Q: What does HSE06 give for luzonite-type InGa3P4 in P-43m, cubic?
A: The net moment is 0.00 μB/atom.

Q: What does r2SCAN give for the LaYMgO4 (110) surface in I4mm, tetragonal?
A: The surface energy is 1.31 J/m2.

Q: What does r2SCAN give for the (110) face of eulytine (Bi4Si3O12)?
A: The ionization energy is 6.50 eV.

Task: estimate the r2SCAN result for Ba8O7(O2) in R-3m, rhombohedral.
Answer: energy of formation -2.58 eV/atom

Task: estimate the RPBE result for the tetragonal MnFeAs (001) surface in P4/nmm, tetragonal (slab: large).
Answer: adsorption energy of C by RPBE 3.70 eV, adsorption energy of O by RPBE 1.05 eV and adsorption energy of C less that of O by RPBE 2.64 eV

Q: What does HSE06 give for SnO(SO4) in P2_12_12_1, orthorhombic?
A: The energy of formation is -1.36 eV/atom.

Task: estimate the r2SCAN+rVV10 result for calcite-type BaCO3.
Answer: volume 16.8 Å³/atom
Experiment gives BaCO3 (Pnma) a volume of 15.22 Å³/atom (diffraction).

Task: estimate the r2SCAN+U result for AgFeO3 in Cmcm.
Answer: energy of formation -0.83 eV/atom

Q: What does r2SCAN give for the AlB2-type LuB2 (11-21) surface?
A: The work function is 3.07 eV.

Task: estimate the HSE06 result for LaRhSe3 in Pnma, orthorhombic.
Answer: calculated least direct gap 0.72 eV and calculated band gap with spin-orbit coupling 0.65 eV

Task: estimate the r2SCAN result for Ca2TiO4 in Pbca, orthorhombic.
Answer: net moment 0.00 μB/atom

Q: What does r2SCAN give for Sr2Ca3C3P2 in Pnma, orthorhombic?
A: The bulk modulus is 55 GPa.